Calculated properties

r²SCAN+D3(BJ) run on CaCd2ZnTe4 [I-4] (remark: doubtful: it includes the strain energy of another functional's geometry) finished: heat of formation = -0.76 eV/atom
DFT (r2SCAN) run on CaPdCuP2 [I-4m2, tetragonal] finished: bulk resistivity at room temperature = 16.8 uOhm cm
DFT (r2SCAN) run on SrPd2As2 [I4/mmm, tetragonal] finished: elastic stiffness coefficient c33 = 135.2 GPa, elastic stiffness coefficient c44 = 43.88 GPa, polycrystalline Poisson's ratio ν (Hill average) = 0.315, longitudinal sound velocity v_l (polycrystalline) = 4.311 km s⁻¹, isotropic aggregate V_S = 2.240 km s⁻¹, Debye temperature from elastic constants = 275.3 K; vs expt.: Debye temperature 298 K (ThCr2Si2-type, collapsed tetragonal, single crystal, calorimetric, low-temperature heat capacity)
DFT (r2SCAN) run on ordered In0.2Al0.8N [R-3m, rhombohedral], at 12 GPa finished: volume change = -4.233 %